Computed values

Within SevenNet-0 (machine-learned potential), Mg4TeSe3 (space group R3m) is found to have a volume of 28.6 Å³ per atom. Within rev-vdW-DF2, Ga₂SeTe (space group R3m) (under biaxial strain of -1.2% in the (0001) plane) is found to have a calculated band gap of 0.44 eV. Experiment gives GaTe0.5Se0.5 (alloy, monoclinic, C2/m) a band gap of 1.8 eV (nanostructure, photoluminescence). Within MACE-MPA-0 (machine-learned potential), YAl2BN4 (space group P3m1) is found to have an energy of formation of -0.85 eV per atom. AlMoN2 (space group P-3m1) was studied in GGA-PBE, where its density of states within about 0.2 eV of the Fermi level equals 0.280 states/eV per atom and its mean Fermi velocity equals 6.503 10⁵ m/s. Cl₄MgZn (space group C2/m) (under biaxial strain of -0.8% in the (100) plane) was studied in MACE-MPA-0+D3(BJ) (machine-learned potential), where its volume equals 21.3 Å³ per atom. Al₄As₅Ga₂P (space group P3m1) was studied in GGA-PBEsol, where its energy of formation equals -0.40 eV per atom. HfO₄Zr (space group Pban) was studied in GGA-PBE, where its mean electron mass equals 0.88 electron masses. Within PBE0, alpha-quartz O₂Si (space group P3₁21) is found to have a calculated smallest direct gap of 8.636 eV. As measured, O2Si (P42/mnm) has an optical gap of 8.75 eV (single crystal, 290 K, optical absorption threshold). Within GGA-PBE, permingeatite (Cu₃SbSe₄) is found to have a volume of 23.5 Å³ per atom. As measured, it has a volume of 22.59 Å³/atom (diffraction). Within rVV10, GeS (space group Fm-3m) is found to have an elastic Debye temperature of 395.8 K. BrLi (space group P6₃/mmc) (under biaxial strain of -3% in the (101̄0) plane) was studied in PBE0, where its calculated band gap equals 6.89 eV. As measured, unstrained BrLi (Fm-3m) has an optical gap of 7.2 eV (lowest absorption peak). Within GGA-PBE, a sheet of GaS (on the lattice of GaSe) is found to have a calculated smallest direct gap of 1.771 eV.